Simulation summary

## ZrTi3N4O2 (space group Cm)
r²SCAN results
E$_f$: -2.18 eV per atom

## Hf$_2$N$_6$Ti$_3$Zr (space group C2/m, monoclinic), -1.6% uniaxial strain along [100]
GGA-PBEsol results
average volume per atom: 10.4 A^3/atom

## Mg$_3$STe$_2$ (space group Imm2, orthorhombic)
HSE06 results
unit cell dimension a: 4.374 Å
cell length b: 13.18 Å
length of lattice vector c: 6.156 Å
ρ: 3.370 g/cm³
mean nearest-neighbour (NN) spacing: 2.575 Å
mean Mg–neighbor distance (4 nearest neighbors): 2.686 Å

## Zr3Pt4As4 (space group I-42m), on the lattice of Zr3Pt4Sb4
HISS results
calculated E$_g$^dir: 0.931 eV

## NiPtSi$_4$ (space group R$\bar{3}$m, rhombohedral)
GGA-PBEsol results
c-axis resistivity–mean free path product: 16.34 10⁻¹⁶ Ω m²

## Cd$_2$PPb$_2$Sb$_3$ (space group C2, monoclinic)
TM results
E$_f$: 0.21 eV per atom

## AlGa$_5$N$_6$ (space group Cmmm, orthorhombic), +2% biaxial strain in the (001) plane, other dimensions held
r²SCAN results
calculated E$_g$^dir: 1.536 eV

## Ga2SSe2 (space group Cc)
GGA-PBEsol results
calculated E$_g$^dir: 1.477 eV

## AuInNi$_2$Sn$_2$ (space group P$\bar{4}$m2, tetragonal)
BLYP results
E$_f$: -0.08 eV per atom

## W (space group P6/mmm, hexagonal)
N12-SX results
density of electronic states g(E) within roughly 0.2 eV on either side of the Fermi level: 0.868 states/eV per atom
average Fermi velocity: 5.368 10⁵ m/s

## K$_2$Pt (space group Fm$\bar{3}$m, cubic)
MACE-MPA-0+D3(BJ) (machine-learned potential) results
E$_f$: 0.14 eV per atom

## Al$_2$InNSb$_2$ (space group Imm2, orthorhombic)
HISS+SOC results
calculated electronic band gap: 0.00 eV

## B3PAsSb (space group Cm), +1.6% uniaxial strain along [100]
HSE06 results
calculated electronic band gap: 1.21 eV

## Hf2PdGa (space group Fm-3m)
HSE06 results
density of electronic states g(E) within roughly 0.2 eV on either side of the Fermi level: 1.025 states/eV per atom

## Cd$_2$SeSn$_4$Te$_5$ (space group P3m1, trigonal)
GGA-PBEsol results
B$_0$: 51 GPa

## Al4SiC4 (space group P63mc), -1.5% biaxial strain in the (0001) plane
r²SCAN results
average volume per atom: 10.9 A^3/atom
expt.: unstrained Al4SiC4 (P63mc): volume = 11.20 Å³/atom (298 K, diffraction)

## Hf2N2Te (space group Immm)
MACE-MPA-0 (machine-learned potential) results
E$_f$: -1.51 eV per atom

## AgAlZn$_2$ (space group I$\bar{4}$m2, tetragonal)
TM results
average volume per atom: 15.1 A^3/atom

## CsRb3Co2O4 (space group Amm2)
GGA-PBEsol results
remark: without LO-TO splitting
highest optical phonon frequency at Γ: 803 cm-1

## Ni$_2$Zn$_3$Zr (space group P6/mmm, hexagonal)
LDA results
average volume per atom: 13.3 A^3/atom

## AgCuCdGeS4 (space group I-4)
GGA-PBEsol results
average electron effective mass: 0.07 m_0

## Ag$_3$CaSi (space group I4mm, tetragonal)
GGA-PBEsol results
average volume per atom: 19.9 A^3/atom

## AuCoIn$_3$ (space group P3m1, trigonal), at 6 GPa
MACE-MPA-0 (machine-learned potential) results
average volume per atom: 19.0 A^3/atom

## Rb3KCl4F4 (space group Amm2), sheared by +5.4% between the [001] and [100] axes
GGA-PBEsol results
lowest Γ-point phonon frequency excluding acoustic modes (imaginary reported as negative): 48.07 cm-1